DFT results

compound, space group, case, method, remark, result, experimental value
triclinic Cd7SnS2Se6, P1, "neutral Cd vacancy (V_Cd) (site 5 of 7), 32-site supercell, all Δμ = 0 relative to the elemental phases", HSE06, doubtful: it includes the strain energy of another functional's geometry, formation energy 1.60 eV, -
Ba3HfFe2O9, P-3m1, -, SOGGA11-X, doubtful, theoretical widest gap near the Fermi level 0.933 eV; theoretical gap between filled and empty levels 0.933 eV, -
YZr2N3, I4/mmm, "(001) surface, 7.0 Å film", HSE06, -, density of states within about 0.2 eV of the Fermi level 0.201 states/eV per atom, -
rhombohedral BaMg2Au (11-20), R3m, 7.2 Å thick, HISS, -, work function 2.50 eV, -
monoclinic In5NP4, Cm, -, r2SCAN, -, lattice constant a 7.024 Å; lattice constant b 4.056 Å; lattice constant c 16.75 Å, -
trigonal NiBiTe (11-20), P3m1, 4.0 Å thick, SG4, doubtful: it includes the strain energy of another functional's geometry, surface energy 0.60 J/m², -
Ru3CoNi2Al6, Amm2, "Pd substituting for Ru (next to 8 Al, 2 Co, 1 Ni and 3 Ru), 1 in 6", MACE-MPA-0 (machine-learned potential), -, substitution energy -0.38 eV, -
trigonal BaInVF6, P3m1, -, HSE06, -, theoretical widest gap near the Fermi level 3.179 eV; theoretical gap between filled and empty levels 3.179 eV; largest spin moment on one atom 1.650 μB, -
YHfGe, P4/nmm, "Zr substituting for Hf, 1 in 8", PBEsol, -, substitution energy -0.17 eV, -
BaSnS3, C2/m, -, WC, -, volume 27.4 Å³ per atom, -
HfTa2Nb2, -, "film with its surfaces parallel to the (0001) planes, ≈10-Å-thick layer with the outermost Ta substituted by Ti, indices in the ordered crystal's lattice basis", HSE06, -, theoretical band gap 0.00 eV, -
FeRh2Ge, -, "film with its surfaces parallel to the (100) planes, ≈8-Å-thick layer with the outermost Fe substituted by Ru, indices in the ordered crystal's lattice basis", PBEsol, -, mean distance to the nearest neighbour 2.476 Å; height between the outermost atoms 6.378 Å; distance from a replaced site to the nearest atom of the rest of the film 2.492 Å, -
Ti3Nb3Al10, Cmmm, "Zr substituting for Nb (next to 12 Al), 1 in 6", HSE06, -, density of states within about 0.4 eV of the Fermi level 0.375 states/eV per atom, -
tetragonal TaIrNiZn, I-4m2, "substitutional Cu on the Ir site (Cu_Ir), 1-in-8 replacement", HISS, -, density of states within about 0.4 eV of the Fermi level 0.220 states/eV per atom, -
orthorhombic La4Ir3Ga, Pmm2, "substitutional Co on the Ir site (Co_Ir) (site 2 of 3), 1-in-12 replacement", PBEsol, -, density of states within about 0.4 eV of the Fermi level 0.666 states/eV per atom, -
high-pressure hexagonal Li2CO3, -, "neutral C vacancy (V_C), 36-site supercell, all Δμ = 0 relative to the elemental phases", LDA, doubtful: it includes the strain energy of another functional's geometry, formation energy 6.19 eV, -
Ir5GaAl4, P4/mmm, -, r2SCAN+SOC, -, density of states within about 0.4 eV of the Fermi level 0.354 states/eV per atom, -
SrRh2SiAs, I4mm, "neutral Si vacancy, 25-atom cell, from the pure elements", PBEsol, -, formation energy 2.56 eV, -
kermesite (Sb2OS2), -, -, r2SCAN+D3(BJ), -, lattice constant a 5.840 Å; lattice constant b 8.114 Å; lattice constant c 10.68 Å; density 4.865 g/cm³; mean distance to the nearest neighbour 2.286 Å; mean spacing of the layers 5.349 Å, "a = 8.153, b = 10.717, c = 5.796 Å (single crystal, 296.15 K, single-crystal X-ray diffraction, on the paper's own axes), density = 4.7 g/cm³ (kermesite)"
rhombohedral YZrP2, R-3m, "neutral Zr self-interstitial (Zr_i), periodic cell with 28 atoms", HSE06, -, density of states within about 0.4 eV of the Fermi level 0.315 states/eV per atom, -
ZnMoF6, R-3, "(11-20) surface, 13.0 Å film", r2SCAN, -, largest spin moment on one atom 1.282 μB, -
Nb2WAlC2, P3m1, "neutral Nb vacancy (site 4 of 4), 48-atom cell", r2SCAN+SOC, -, density of states within about 0.4 eV of the Fermi level 0.376 states/eV per atom, -
Hf6Fe5Rh, C2/m, "Ta substituting for Hf (next to 6 Fe, 6 Hf and 2 Rh), 1 in 12", r2SCAN, -, density of states within about 0.4 eV of the Fermi level 0.520 states/eV per atom; spin polarisation near the Fermi level 38.79 %; net spin moment of the cell 3.82 μB; largest spin moment on one atom 1.093 μB, -
monoclinic Ga4Al2P3Sb3, Pm, "substitutional B on the Ga site (B_Ga) (next to 1 P and 3 Sb), 1-in-8 replacement", GAM, -, substitution energy 1.37 eV, -